DFT results

formula & space group & system & theory & remark & ionization energy [eV] & experiment \\
\hline
WSeTe & - & free-standing 2D crystal & GGA-PBE & doubtful & 5.31 & - \\
skippenite (Bi$_{2}$Se$_{2}$Te) & R$\bar{3}$m & free-standing 2D crystal, 2 layers & PBE+D3(BJ) & - & 5.49 & - \\
CdSnMoO$_{6}$ & P312 & (11$\bar{2}$0) surface, 8.0 Å film & HSE06@PBE & - & 8.58 & - \\
GaAlTe$_{2}$ & P3m1 & free-standing 2D crystal, 3 layers & HSE06@PBE & doubtful & 5.17 & - \\
InAs & - & (110) slab, about 11 Å thick & GGA-PBE & - & 4.84 & - \\
MgZnSe$_{2}$ & R$\bar{3}$m & (10$\bar{1}$0) surface, 7.7 Å film & GGA-PBEsol & - & 4.96 & - \\
chalcopyrite CuInSe2 & I-42d & (110) surface, 8.3 Å film & PBE+D4 & - & 4.98 & CuInSe2 (I-42d): ionisation energy 5.65 eV (single crystal, (011) face, photoelectron spectroscopy) \\
In$_{2}$SeS & Cm & free-standing 2D crystal, 1 layer & r2SCAN+D3(BJ) & doubtful & 5.85 & - \\
CdZnSe$_{2}$ & Cm & (010) surface, 6.2 Å film & GGA-PBEsol & - & 5.82 & - \\
CdSnCl$_{6}$ & - & Cl$_\text{Sn}$ (q = 0) in a sheet, 32-atom cell & GGA-PBE & - & 7.49 & - \\
WMoTe$_{4}$ & C2/m & free-standing 2D crystal, 1 layer & GGA-PBE & - & 4.75 & - \\
Ga2S3 & Imm2 & (100) surface, 5.4 Å film & DFT-LDA & - & 6.30 & - \\
gamma-TaNO & - & (001) surface, 19.2 Å film & GGA-PBE & - & 6.08 & - \\
GaAl$_{4}$As$_{5}$ & Cm & (010) surface, 4.0 Å film & GGA-PBEsol & - & 5.58 & - \\
Mo4SeS5Te2 & - & sheet & RPBE & doubtful & 5.32 & - \\
HInO2 & Pmn21 & (110) surface, 13.6 Å film & HSE06@PBE & - & 7.80 & - \\
ZrV$_{2}$O$_{6}$H$_{2}$ & P$\bar{3}$m1 & free-standing 2D crystal, 1 layer & GGA-PBEsol & - & 7.81 & - \\
PbSnO$_{2}$ & P4mm & free-standing 2D crystal, 1 layer & DFT-LDA & doubtful & 5.70 & - \\
Cd$_{3}$SeTe$_{2}$ & Imm2 & (010) surface, 13.5 Å film & DFT-LDA & - & 5.45 & - \\
YN & Fm$\bar{3}$m & (001) surface, 9.6 Å film & GGA-PBEsol & - & 3.18 & - \\
HfO2 & P42/nmc & (100) surface, 9.0 Å film & GGA-PBE & - & 5.03 & - \\
chalcopyrite CuTlSe$_{2}$ & - & (110) surface, 8.3 Å film & DFT-LDA & - & 5.11 & - \\
2H-WS$_{2}$ & P6$_{3}$/mmc & free-standing 2D crystal, 3 layers & rev-vdW-DF2 & - & 5.43 & WS2 (R3m): ionisation energy 5.74 eV (film, 1 layer) \\
MgZnO$_{2}$ & Cm & (010) surface, 6.6 Å film & HSE06@PBE & - & 7.20 & - \\